Computed values

At the rev-vdW-DF2 level, Sb10Te3 in R-3m shows a volume of 32 Å³ per atom. Measurements on it find a volume of 30.84 Å³/atom (293 K, diffraction).
At the PBEsol level, Sc<sub>3</sub>CoAg<sub>2</sub> in P4/mmm (+0.75% biaxial strain in the (001) plane) shows a mean in-plane stress, positive in tension of 0.854 GPa.
According to PBEsol, Cd2Hg2ZnSe3S2 in Cm (-1% biaxial strain in the (100) plane) has an energy relative to the unstrained cell of 1.368 meV/atom and a mean in-plane stress, positive in tension of -0.788 GPa.
According to PET-OMat-S (machine-learned potential), Co<sub>3</sub>PdTe<sub>8</sub> in C2/m (-1.6% uniaxial strain along [010]) has a volume of 24 Å³ per atom.
At the LMBJ level, Cd<sub>3</sub>HgS<sub>2</sub>Te<sub>2</sub> in Pm shows a hole mass (harmonic mean over directions) of 0.290 m_e.
According to r2SCAN, Sr<sub>2</sub>Ni<sub>2</sub>CP<sub>2</sub> in C2/m has a volume of 18 Å³ per atom.
According to r2SCAN, NbWMo in C2/m (at 16 GPa) has a lattice constant a of 9.424 Å, a lattice constant b of 4.442 Å, a lattice constant c of 5.457 Å, a density of 13.27 g/cm³, a mean distance to the nearest neighbour of 2.708 Å and a shortest distance from Mo to its first shell of neighbours of 2.701 Å.
According to r2SCAN, Ti<sub>10</sub>Si<sub>6</sub>C in P-31m has a density of states within about 0.4 eV of the Fermi level of 0.649 states/eV per atom.
According to r2SCAN, Cd<sub>5</sub>STe<sub>4</sub> in Imm2 has an energy of formation of -0.6 eV per atom.
At the PET-OMat-S (machine-learned potential) level, In<sub>4</sub>Al<sub>2</sub>N<sub>3</sub>As<sub>3</sub> in P3m1 shows a volume of 20 Å³ per atom.
According to LDA, RhNi<sub>7</sub> in Fm-3m (-2.4% biaxial strain in the (001) plane) has a density of states within about 0.2 eV of the Fermi level of 1.774 states/eV per atom, a spin polarisation near the Fermi level of -48.07 %, a largest spin moment on one atom of 0.724 μB, a magnetocrystalline anisotropy (positive for an easy axis) of -0.022 meV/atom, a magnetocrystalline anisotropy per volume (positive for an easy axis) of -0.349 MJ/m³ and an orbital moment of the most magnetic element of 0.039 μB.
At the r2SCAN level, Pt<sub>2</sub>PdNi<sub>3</sub> in P3m1 shows a density of states within about 0.2 eV of the Fermi level of 0.853 states/eV per atom, a spin polarisation near the Fermi level of -60.72 %, a shear modulus (Hill average) of 87.67 GPa, a Young's modulus (Hill average) of 231.1 GPa, an elastic constant C11 of 359.8 GPa and an elastic constant C12 of 159.6 GPa.
According to HSE06, rock-salt TlCl in Fm-3m (+2% biaxial strain in the (110) plane, other dimensions held) (remark: without LO-TO splitting) has a top optical phonon of 53 cm⁻¹. In experiments on unstrained TlCl (CsCl type, Pm-3m), the zone-centre TO phonon is 63.7 cm⁻¹.
According to rev-vdW-DF2, GeClI in Pnma (remark: doubtful) has a hole mass (harmonic mean over directions) of 0.690 m_e.
At the PET-MAD-S 1.6 (machine-learned potential) level, Zr3TiSb2As2 in P-6m2 (P3m1 order with 15% unlike pairs) shows a shear modulus (Hill average) of 54.66 GPa, a Young's modulus (Hill average) of 139.3 GPa, a highest zone-centre vibration of the computed cell of 269.7 cm⁻¹, a Poisson's ratio (Hill average) of 0.274, a longitudinal speed of sound in a polycrystal of 5.063 km/s and a transverse speed of sound in a polycrystal of 2.823 km/s.
At the PBEsol level, Pb<sub>4</sub>CdS<sub>5</sub> in I4/mmm shows an energy of formation of -0.5 eV per atom.
According to OFR2, ReTiSe<sub>4</sub> in Cmmm has a density of states within about 0.2 eV of the Fermi level of 0.793 states/eV per atom.
At the r2SCAN level, TiO in P-62m shows an elastic constant C33 of 422.0 GPa, an elastic constant C44 of 153.9 GPa, a Poisson's ratio (Hill average) of 0.245, a longitudinal speed of sound in a polycrystal of 9.075 km/s, a transverse speed of sound in a polycrystal of 5.270 km/s and an elastic Debye temperature of 799.6 K. As measured, TiO (cubic, Fm-3m) has a Debye temperature of 612 K.
According to optPBE-vdW, HgTe in P6<sub>3</sub>/mmc has an energy of formation of 0.1 eV per atom. As measured, HgTe (F-43m) has a formation enthalpy of -33.9 kJ/mol (298 K).
At the PBEsol level, Cs2K2Mg4Sb3As in I4mm shows a bulk modulus of 20 GPa.
According to DD-PBE0, NaGaCl3Br in P1 (on the lattice of AgGaCl3Br) has a calculated smallest direct gap of 7.423 eV.
At the r2SCAN level, Ba<sub>2</sub>BiInS<sub>5</sub> in Cmc2<sub>1</sub> shows a volume of 28 Å³ per atom. Measurements on it find a volume of 27.36 Å³/atom (293 K, diffraction).
According to r2SCAN, Fe5RhNi2 in I4/mmm has a calculated band gap of 0.0 eV.
At the PBEsol+DMFT level, Ti<sub>4</sub>MoCu<sub>3</sub> in P4/mmm shows a calculated band gap of 0.0 eV.